Sr2Ni3O5 (space group Immm, orthorhombic) by PBE+U → formation energy -1.8 eV per atom
TiTaCo6 (space group P4/mmm, tetragonal) by DFT (PBEsol) → density of states within about 0.2 eV of the Fermi level 1.068 states/eV per atom
PtSe2, 2D sheet, uniaxially strained in-plane by -0.5%, normal to a shortest lattice vector by PET-OMAD-S (machine-learned potential) (remark: without LO-TO splitting) → highest zone-center phonon 237 cm⁻¹
cubic CsCdCl3, (001) plane strained biaxially by +3% by PBE0@PBE → theoretical band gap 3.7 eV; vs lab value: unstrained CsCdCl3 (P63/mmc): optical gap 4.75 eV (optical absorption)
SnSiO4 (space group P21, monoclinic), +4.5% [010] uniaxial strain, lateral dimensions fixed by MACE-MPA-0 (machine-learned potential) (remark: doubtful: it relaxed to a cell whose proportions differ from the given one's by over 8%) → uniaxial stress, positive in tension 3.125 GPa
Al8Se7S (space group P3m1) by PET-MAD-S 1.6+D3(BJ) (machine-learned potential) → elastic constant C44 11.71 GPa
Bi8Te9 (space group R-3m, rhombohedral), (0001) plane strained biaxially by +2.25% by PBE+D3(BJ) → volume 34 Å³ per atom; vs lab value: unstrained Bi8Te9 (R-3m): volume 34.02 Å³/atom (diffraction)
MnFe3 (space group C2/m, monoclinic), uniaxially strained by +1.5% along [001] by DFT (PBE) → magnetic moment 0.0 μB per atom
Na6LiAgS4 (space group C2/m, monoclinic), (010) plane strained biaxially by +1% by HSE06@PBE → theoretical band gap 3.4 eV
HfSSe, 2D sheet by HSE06 hybrid DFT → electron affinity 4.8 eV
BaZrSe3 (space group Pnma, orthorhombic) by HSE06 hybrid DFT → theoretical band gap 1.1 eV
Hf2ZrSiO8 (space group P-4m2, tetragonal), under 1.5 GPa by DFT (PBEsol) → theoretical band gap 1.7 eV
Pt5NiGe3Si (space group Amm2, orthorhombic) by MACE-MPA-0 (machine-learned potential) → formation energy -0.5 eV per atom
InAl3O6 (space group Cm, monoclinic) by r2SCAN meta-GGA → shortest distance from O to its first shell of neighbours 1.741 Å, longest distance from O to its first shell of neighbours 2.180 Å
ZnIn2Se4 (space group Aem2, orthorhombic) by SCAN (remark: doubtful: it includes the strain energy of another functional's geometry) → energy relative to the I-4 order 10.24 meV/atom
Co7Cu3 (space group Amm2, orthorhombic), uniaxially strained by +1% along [010] by PET-OMat-S (machine-learned potential) → volume 11 Å³ per atom